First-principles data

formula & symmetry & method & r2SCAN band gap without spin-orbit coupling [eV] & measured \\
\hline
trigonal ordered K$_{1.5}$Na$_{0.5}$AgH$_{3}$ & No. 164 & DFT-r2SCAN & 2.10 & - \\
LiTeO2Cl & P21/m & DFT-r2SCAN & 3.21 & - \\
monoclinic C$_{9}$H$_{8}$Br$_{2}$O$_{3}$ & No. 4 & DFT-r2SCAN & 2.33 & - \\
monoclinic Rb$_{2}$SrCd$_{2}$Te$_{4}$ & No. 12 & DFT-r2SCAN & 1.83 & - \\
monoclinic TlSr$_{2}$TaO$_{6}$ & No. 14 & DFT-r2SCAN & 2.80 & - \\
cubic Na$_{2}$SiH$_{6}$ & No. 225 & DFT-r2SCAN & 2.00 & - \\
K11Cd2Sb5 & P-1 & DFT-r2SCAN & 1.04 & - \\
monoclinic Hg$_{3}$HfS$_{2}$Cl$_{6}$ & No. 14 & DFT-r2SCAN & 3.26 & - \\
orthorhombic KBBr$_{4}$ & No. 31 & DFT-r2SCAN & 5.17 & - \\
orthorhombic RaSrMgP$_{2}$ & No. 36 & DFT-r2SCAN & 1.30 & - \\
orthorhombic BiInS$_{3}$ & No. 62 & DFT-r2SCAN & 1.76 & BiInS3 (Pnma): band gap 1.3 eV (film, 500 nm, optical absorption) \\
tetragonal Sr$_{4}$BiSbO & No. 107 & DFT-r2SCAN & 1.33 & - \\
monoclinic Sr$_{2}$InIO$_{6}$ & No. 12 & DFT-r2SCAN & 1.42 & - \\
orthorhombic RbUSbO$_{6}$ & No. 74 & DFT-r2SCAN & 1.92 & - \\
orthorhombic CsNaZrSe$_{3}$ & No. 63 & DFT-r2SCAN & 1.77 & - \\
tetragonal Ba$_{4}$H$_{4}$ICl$_{3}$ & No. 99 & DFT-r2SCAN & 3.50 & - \\